formula & symmetry & system & experimental value & functional & cell volume per atom [Å^3/atom] \\
\hline
YInO3 & P63/mmc & - & YInO3 (P63cm): volume 13.86 Å³/atom (diffraction) & r²SCAN+rVV10 & 14 \\
triclinic ordered Cd$_{0.6}$Zn$_{0.4}$Te$_{0.2}$Se$_{0.8}$ & P1 & - & - & HSE06+D3 & 26 \\
monoclinic CrTe$_3$ & P2$_1$/c & - & - & r2SCAN meta-GGA & 31 \\
hexagonal ZrTi$_2$ & P6/mmm & - & - & r2SCAN meta-GGA & 20 \\
cementite (Fe3C) & Pnma & - & volume 9.70 Å³/atom (320 K, diffraction) & r2SCAN meta-GGA & 10 \\
orthorhombic TiCoPt & Pmmn & - & - & r2SCAN meta-GGA & 15 \\
monoclinic Ce$_3$As$_2$N$_2$ & C2/m & - & - & r2SCAN meta-GGA & 21 \\
cubic ScIn$_7$ & Fm$\bar{3}$m & - & - & r2SCAN meta-GGA & 25 \\
Sc4PS3 & Pm-3m & - & - & r2SCAN meta-GGA & 18 \\
monoclinic K$_3$TeCl & P2$_1$/m & - & - & r²SCAN+rVV10 & 39 \\
trigonal GeSiTe$_3$ & P$\bar{3}$1m & - & - & r²SCAN+rVV10 & 29 \\
rhombohedral Y$_4$Mg$_3$Tl & R$\bar{3}$m & - & - & r2SCAN meta-GGA & 27 \\
kesterite Ag$_2$ZnSiSe$_4$ & - & - & - & r2SCAN meta-GGA & 24 \\
tetragonal ordered Hg$_{0.25}$Zn$_{0.75}$Te & I$\bar{4}$2m & - & - & r2SCAN meta-GGA & 30 \\
hexagonal Gd$_3$Ni$_8$Sn$_4$ & P6$_3$mc & - & - & r2SCAN meta-GGA & 17 \\
orthorhombic NbCoB$_2$ & Pnma & non-spin-polarized & NbCoB2 (Pnma): volume 9.72 Å³/atom (diffraction) & r2SCAN meta-GGA & 9 \\